Within PBE, YLuSi2O7 [C2] is found to have a mean electron effective mass of 0.50 m_e. Within PBE, VTaHfC3 [P3m1] is found to have a volume of 11.0 Å³/atom. Within PET-OMat-S (machine-learned potential), CdZnS2 [P3m1, #156] is found to have a volume of 23.1 Å³/atom. Within HSE06@PBE, MgZnSn2O6 [R3, #146] ((11-20) in-plane biaxial strain of +2%) is found to have a theoretical smallest direct gap of 3.444 eV. rutile SnO2 [P42/mnm, #136] (under 12 GPa pressure) was studied in rigid-ion Morse (force field), where its volume equals 11.4 Å³/atom. In experiments on SnO2 (P42/mnm) at ambient pressure, the volume is 11.92 Å³/atom (diffraction). Within PBEsol, TiWN2 [R-3m, #166] (under 4 GPa pressure) is found to have a change in volume of -1.136 %. Within PBEsol, Ga5P3As2 [R3m, #160] ([0001] axis strained uniaxially by -0.5%) is found to have a lattice constant a of 3.910 Å, a lattice constant c of 47.61 Å, a density of 4.672 g/cm³, a mean distance to the nearest neighbour of 2.372 Å, a shortest distance from P to its first shell of neighbours of 2.347 Å and a longest distance from P to its first shell of neighbours of 2.379 Å. Within r2SCAN, Ir is found to have a density of states within about 0.2 eV of the Fermi level of 0.887 states/eV per atom and a mean Fermi velocity of 8.110 10⁵ m/s. Within PBEsol, PdPt3Ge2Si2 [Pm, #6] (remark: doubtful: it includes the strain energy of another functional's geometry) is found to have a formation energy of -0.60 eV/atom. RbGaO2 [Fd-3m, #227] ((001) in-plane biaxial strain of -1%) was studied in PET-OMat-S (machine-learned potential), where its energy relative to the unstrained cell equals 0.576 meV/atom and its mean in-plane stress, positive in tension equals -0.489 GPa. Within PBEsol, GaAlB2N4 [Cm, #8] (Cm ordering, 54% unlike pairs) is found to have a lattice constant a of 10.51 Å, a lattice constant b of 2.827 Å, a lattice constant c of 5.015 Å, a density of 4.380 g/cm³ and a mean distance to the nearest neighbour of 1.666 Å. CaTiO3 [P4mm, #99] was studied in PBEsol, where its theoretical smallest direct gap equals 2.810 eV. In the lab, CaTiO3 (orthorhombic perovskite, Pnma) shows a smallest direct gap of 3.5 eV (Gamma-Gamma, approximate).